compound, symmetry, system, experiment, method, volume [Å³/atom]
InSb, -, +0.5% uniaxial strain along [111], unstrained InSb (F-43m): volume = 33.98 Å³/atom (diffraction), r2SCAN+rVV10, 34.9
ZnSe, -, -2.25% biaxial strain in the (110) plane, unstrained ZnSe (F-43m): volume = 22.55 Å³/atom (diffraction), DFT-PBEsol, 21.8
Cd3Pr, R-3m, -1% biaxial strain in the (0001) plane, -, PET-OMat-S (machine-learned potential), 24.7
AlB5N3As3, Cm, -, -, DFT-PBEsol, 10.4
hcp Mg, P63/mmc, at 2 GPa, Mg (P63/mmc) at ambient pressure: volume = 23.79 Å³/atom (diffraction), DFT-PBE, 21.8
LuS, F-43m, -, LuS (Fm-3m): volume = 18.85 Å³/atom (diffraction), PBE+D3, 26.0
PbZn5Se3Te3, P3m1, -, -, WC, 28.0
kochkarite (PbBi4Te7), -, -1.5% biaxial strain in the (0001) plane, -, PET-OMAD-S+D3(BJ) (machine-learned potential), 31.2
AlSbP2Br2, P2/m, at 2 GPa, -, PET-MAD-S 1.6 (machine-learned potential), 23.0
Ba2CaWS6, I4/m, -, -, DFT-PBEsol, 24.2
LaAu2Si2, I4/mmm, -, volume = 19.15 Å³/atom (diffraction), DFT-PBEsol, 19.0
ZrPdSi2, Pmc21, -, -, PET-MAD-S 1.6 (machine-learned potential), 16.4